Crystal	Symmetry	Theory	K$_0$ [GPa]	experimental value
tetragonal Na$_2$AgSiO$_4$	P4/nmm, no. 129	r²SCAN	78	-
CuCl2	I41/a	r2SCAN+U	19	-
hexagonal CrS	P6$_3$/mmc, no. 194	r²SCAN	88	-
FeCoIrPt	P42/mmc	r²SCAN	236	-
orthorhombic Mn$_3$MoN$_4$	Pmn2$_1$, no. 31	r²SCAN	128	-
AuAl	P212121	r²SCAN	111	-
hexagonal Sc$_2$CrFeC$_4$	P-6m2, no. 187	r²SCAN	183	-
tetragonal K$_2$MoBr$_6$	P4/mnc, no. 128	r2SCAN+U+rVV10	18	-
monoclinic Tm$_3$ScS$_6$	C2/m, no. 12	r²SCAN	58	-
tetragonal SrV$_4$N$_4$	I4/m, no. 87	r²SCAN	211	-
hexagonal Zr$_9$B$_{10}$N$_4$	P-6m2, no. 187	r²SCAN	249	-
cubic Mn$_3$P	Pm-3m, no. 221	r²SCAN	97	-
rhombohedral Mo$_3$Mn$_2$C	R3, no. 146	GGA-PBEsol	237	-
orthorhombic FeMo$_3$O$_6$	Iba2, no. 45	r2SCAN+U	178	-
rhombohedral SmFeO$_3$	R3c, no. 161	r²SCAN	152	SmFeO3 (orthorhombic perovskite, Pnma): bulk modulus 183 GPa (powder, synchrotron XRD in diamond anvil cell)
tetragonal ordered W$_{4.75}$Mo$_{0.25}$Si	P4/mmm, no. 123	r²SCAN	299	-